Calculated properties

compound	space group	system	functional	remark	workfunction [eV]	lab value
Ni3Fe	-	(111) film, about 10 Å thick, with cobalt in place of the outermost nickel	GGA-PBE	-	5.0	-
TlPb(11-20) surface	R-3m, rhombohedral	5.1 Å thick film	AM05	-	3.7	-
YInN2(001) surface	I41/amd, tetragonal	7.0 Å thick film	WC	doubtful: the k-points may have missed a band edge, or a crossing of bands	3.7	-
Ta2MoCo9(0001) surface	R-3m, rhombohedral	6.1 Å thick film	GGA-PBEsol	-	5.1	-
D022 VPd3(100) surface	I4/mmm, tetragonal	5.7 Å thick film	WC	-	4.5	-
CoNiCu	Imm2	(100) surface, 6.1 Å film	GGA-PBE	-	4.4	-
Sc2AlN3(001) surface	Immm, orthorhombic	4.6 Å thick film	GGA-PBEsol	-	3.3	-
WMoN2(11-20) surface	P3m1, trigonal	4.4 Å thick film	GGA-PBE	-	3.6	-
Mn3Ir(0001) surface	P63/mmc, hexagonal	6.0 Å thick film	GGA-PBE	doubtful	5.0	-
MoPt2-type VNi2(001) surface	-	3.7 Å thick film	r²SCAN	-	5.0	-
NiGaS2BrCl	-	sheet	DFT-LDA	doubtful	5.8	-
PdNiGe2	Pmn21	(100) surface, 7.0 Å film	GGA-PBEsol	-	4.6	-
TiSnSSe3	Pm, monoclinic	sheet, thickness of 2 layers	rev-vdW-DF2	doubtful	5.9	-
PtGe2(010) surface	Pnnm, orthorhombic	15.5 Å thick film	GGA-PBE	-	4.6	-
Ti3GaAl2	-	(001) film, ~14 Å thick ({101} of the parent tetragonal lattice)	rSCAN	-	4.5	-
CaMnFeAs2	I-4m2	(100) surface, 5.7 Å film	GGA-PBEsol	-	3.8	-
Nb2VCN2(001) surface	I4/mmm, tetragonal	20.0 Å thick film	PBE+rVV10L	-	3.2	-
BiSb3Se3Te3	-	neutral selenium on the antimony site (Se_Sb) (next to 3 Se and 3 Te) in a sheet, 20 atoms per supercell	GGA-PBEsol	doubtful	5.3	-
CoCu4	-	(100) film, slab thickness ca. 7 Å, Miller indices {211} in the underlying cubic lattice, Ru substitution at the outermost Cu positions	GGA-PBEsol	-	5.0	-
LaCo2Ge2(100) surface	I4/mmm, tetragonal	8.0 Å thick film	r2SCAN+rVV10+SOC	-	4.1	-
MgPb(001) surface	Pmma, orthorhombic	21.4 Å thick film	DFT-LDA	-	3.8	-
ScVNO	R3m	(11-20) surface, 4.5 Å film	GGA-PBE	doubtful	2.4	-
hexagonal close-packed Ag(10-10) surface	-	7.5 Å thick film	revPBE	-	4.1	Ag (phase not stated): work function 4.26 eV (relatively uncertain value, photoemission)
W3Ge2Si4(100) surface	C2/m, monoclinic	16.0 Å thick film	GGA-PBE	-	4.5	-
Ta3CN2(010) surface	Amm2, orthorhombic	18.5 Å thick film	GGA-PBE	-	4.4	-
NbAs(100) surface	I41md, tetragonal	5.2 Å thick film	GGA-PBEsol	-	4.6	-
trigonal Te(0001) surface	P3121, trigonal	17.9 Å thick film	GGA-PBE	-	5.1	Te (P3121): work function 4.95 eV
NbRuAl2(100) surface	I-4m2, tetragonal	7.9 Å thick film	rSCAN	-	4.5	-
CoNiAs2(010) surface	Pnnm, orthorhombic	12.5 Å thick film	GGA-PBE	-	4.9	-
InCrFe2O4Cl4	-	sheet	RPBE	not the ground state; doubtful	5.9	-
TaNb2N3(010) surface	Amm2, orthorhombic	7.4 Å thick film	rev-vdW-DF2	-	4.5	-
orthorhombic LaTiO3(001) surface	-	11.0 Å thick film	GGA-PBE	-	2.3	-